Calculated properties

Experimentally, unstrained NiB (Cmcm) has a volume of 8.02 Å³/atom (diffraction). When CrB-type nickel monoboride (under uniaxial strain of +1.5% in the [001] direction) is calculated with r2SCAN+rVV10, the volume is 8 Å³/atom. When Lu3Co6Ge2 (space group Im-3m) is calculated with DFT-PBE, the volume is 15 Å³/atom. We ran PET-OMAD-S (machine-learned potential) on Ga4Al3P7 (space group R3m) (R3m chemical order, 29% hetero-pairs) and found that its volume is 20 Å³/atom. When InGa7Se8 (space group P3m1) (-3% biaxial strain in the (0001) plane) is calculated with MACE-MPA-0+D3(BJ) (machine-learned potential), the volume is 24 Å³/atom. When Cu2InAlO4 (space group C2/m) (biaxial ε_∥ = -1%, (001) plane) is calculated with SevenNet-0 (machine-learned potential), the volume is 12 Å³/atom. When GeZn2O3 (space group Cm) is calculated with SevenNet-0 (machine-learned potential), the volume is 13 Å³/atom. We ran PET-OMat-S (machine-learned potential) on TiCuAl2 (space group R3m) and found that its volume is 15 Å³/atom. When BaSrZrTiO6 (space group Pmm2) (under uniaxial strain of +1.5% in the [001] direction) is calculated with DFT-PBE, the volume is 14 Å³/atom. When Cs4BaNi3F12 (space group R-3m) is calculated with PBE+U, the volume is 19 Å³/atom. When Pd5In (space group Pmm2) is calculated with DFT-PBEsol, the volume is 16 Å³/atom. We ran DFT-PBEsol on NaBaCeAsO6 (space group F-43m) (-3% biaxial strain in the (001) plane) and found that its volume is 13 Å³/atom. When ScGe2SbTe5 (space group P3m1) (biaxial ε_∥ = -2%, (0001) plane) is calculated with rev-vdW-DF2, the volume is 28 Å³/atom. In the lab, PtAs2 (Pa-3) shows a volume of 17.70 Å³/atom (diffraction). We ran DFT-PBEsol on sperrylite (platinum diarsenide) and found that its volume is 18 Å³/atom. We ran GFN1-xTB (tight binding) on Bi2Te (space group P4/nmm) (at a pressure of 1.5 GPa) and found that its volume is 26 Å³/atom. We ran DFT-PBEsol on lanthanum pentaphosphide (LaP5) (space group P2_1/m) (biaxial ε_∥ = +0.75%, (001) plane) (remark: doubtful: this method may have relaxed the cell to another structure than the given one) and found that its volume is 20 Å³/atom. Experimentally, unstrained NbN (P63/mmc) has a volume of 10.55 Å³/atom (diffraction). We ran DFT (LDA) on δ′-niobium mononitride (under uniaxial strain of +1% in the [0001] direction) and found that its volume is 10 Å³/atom. When LuGa2AlO6 (space group R3) (R3 chemical order, 46% hetero-pairs) is calculated with SevenNet-l3i5 (machine-learned potential), the volume is 10 Å³/atom. We ran DFT (LDA) on GaAlAs2 (space group Cm) and found that its volume is 22 Å³/atom. We ran DFT-PBEsol on BiRuFe2O6 (space group R3) and found that its volume is 11 Å³/atom. When BaPbZr2O6 (space group Pmm2) is calculated with DFT-PBE, the volume is 15 Å³/atom. We ran RPBE on GaIn2Sb3 (space group P3m1) and found that its volume is 36 Å³/atom. As measured, ZnO (P63mc) has a volume of 11.80 Å³/atom (diffraction). We ran DFT-PBEsol on wurtzite zinc(II) oxide and found that its volume is 12 Å³/atom. We ran MEAM (force field) on CuPt (space group P4/mmm) (at a pressure of 1.5 GPa) and found that its volume is 13 Å³/atom. We ran DFT (r2SCAN) on Al2TeS (space group Fmmm) and found that its volume is 26 Å³/atom. When Mg2CdZnO4 (space group P4/mmm) is calculated with MACE-MPA-0 (machine-learned potential), the volume is 11 Å³/atom. When wurtzite aluminium phosphide is calculated with PET-MAD-S 1.6 (machine-learned potential), the volume is 21 Å³/atom. We ran SevenNet-l3i5+D3(BJ) (machine-learned potential) on LiSbO2 (space group R-3m) and found that its volume is 12 Å³/atom. When Sn2Ge3S2Te3 (space group Cm) (-0.8% uniaxial strain along [010]) is calculated with DFT-PBEsol, the volume is 25 Å³/atom. Experimentally, HfSiS (P4/nmm) has a volume of 16.52 Å³/atom (diffraction). When HfSiS (space group P4/nmm) is calculated with DFT-PBEsol, the volume is 16 Å³/atom. When Ti2CS2 (space group I4/mmm) is calculated with rev-vdW-DF2, the volume is 17 Å³/atom. We ran r2SCAN+rVV10 on PdO8ICl (space group R3) and found that its volume is 14 Å³/atom. When MgY (Pm-3m) is measured, the volume is 27.20 Å³/atom (diffraction). When B2 MgY (space group Pm-3m) is calculated with WC, the volume is 27 Å³/atom.